- Mg2LaTaO6 [R-3], +1% biaxial strain in the (0001) plane: GGA-PBEsol V/N 12.9 A^3/atom
- sudovikovite (PtSe2): DFT-LDA DOS near EF (about ±0.2 eV) 0.220 states/eV per atom, mean Fermi velocity ⟨vF⟩ 3.585 10⁵ m/s
- HfZr2SiO8 [P-4m2]: GGA-PBE calculated direct band gap 1.662 eV
- LiAlMn4Se8 [F-43m]: r²SCAN (remark: not the ground state) DOS near EF (about ±0.4 eV) 0.371 states/eV per atom, degree of spin polarisation around EF 99.73 %, maximum spin magnetic moment on a single atom 3.944 μ_B
- Tl2As2SnS6 [P-3], -2.4% biaxial strain in the (0001) plane: GLLB-SC calculated direct band gap 2.386 eV; vs experimental value: unstrained Tl2As2SnS6 (P-3): band gap = 1.68 eV (powder, diffuse reflectance)
- NbSe2, sheet: GGA-PBEsol DOS near EF (about ±0.2 eV) 0.867 states/eV per atom, average in-plane Young's modulus Y2D 82.71 N/m
- CrSi2 [P6422], -2.25% biaxial strain in the (0001) plane: SevenNet-0 (machine-learned potential) lowest zone-centre optic mode frequency (negative when imaginary) 106.5 1/cm
- Ga2AsBi [P-4m2], -1.5% biaxial strain in the (110) plane: SevenNet-0 (machine-learned potential) V/N 28.0 A^3/atom
- Ti2Co3Ag [R-3m]: EAM (force field) bulk elastic modulus 146 GPa
- SiGe [R-3m], +1% biaxial strain in the (0001) plane, other dimensions held: GFN1-xTB (tight binding) lowest zone-centre optic mode frequency (negative when imaginary) 66.61 1/cm
- Dy2Co7BC2 [P6/mmm]: GGA-PBE lattice constant a 4.975 Å, c 12.65 Å
- HfVPtSe6 [P3m1]: AM05 DOS near EF (about ±0.2 eV) 0.583 states/eV per atom, maximum spin magnetic moment on a single atom 0.000 μ_B
- δ-WN [P-6m2], at 4 GPa: PET-MAD-S 1.6 (machine-learned potential) (remark: without LO-TO splitting) highest Γ-point phonon frequency 454 1/cm
- CaBe2CS [P3m1], +3.6% biaxial strain in the (0001) plane, other dimensions held: GGA-PBE mean nearest-neighbour (NN) spacing 2.067 Å, shortest bond length from Ca to its first coordination sphere 2.527 Å, maximum first-shell Ca–neighbour separation r_max 3.004 Å
- MgZnO2 [R-3m], -3% biaxial strain in the (0001) plane: r²SCAN total energy per atom referenced to zero strain 22.28 meV per atom, mean in-plane stress σ∥ (positive = tensile) -12.92 GPa
- GeSb2Se4, freestanding sheet: rev-vdW-DF2 (remark: doubtful: the gap is so narrow that the bands may be crossed or inverted) calculated VBM–CBM gap 0.06 eV
- Pb2SeTe [P4/mmm], -0.75% uniaxial strain along [110]: PET-OMAD-S (machine-learned potential) V/N 30.9 A^3/atom
- LiBiTiSnO6 [R3], +0.75% uniaxial strain along [11-20]: GGA-PBEsol V/N 11.9 A^3/atom
- IrPtNi2Si4 [Pm]: GGA-PBEsol DOS near EF (about ±0.2 eV) 0.240 states/eV per atom
- MnP-type NiSi: GGA-PBEsol V/N 11.8 A^3/atom; vs experimental value: volume = 12.09 Å³/atom (diffraction)
- Mg5S3Se2 [R3m]: GGA-PBEsol conduction-band effective mass 0.23 m0
- Hg4S3Te [I-42m], +2.4% biaxial strain in the (001) plane: r²SCAN total energy per atom referenced to zero strain 3.599 meV per atom, mean in-plane stress σ∥ (positive = tensile) 0.860 GPa
- Li2TaNbO6 [R-3], -1% biaxial strain in the (0001) plane: GGA-PBEsol lattice constant a 5.114 Å, c 13.83 Å, density 6.103 g cm⁻³, mean nearest-neighbour (NN) spacing 1.969 Å, shortest bond length from Li to its first coordination sphere 1.967 Å, maximum first-shell Li–neighbour separation r_max 1.967 Å
- HfSnO4 [Pmn2_1]: GGA-PBE enthalpy of formation -2.59 eV per atom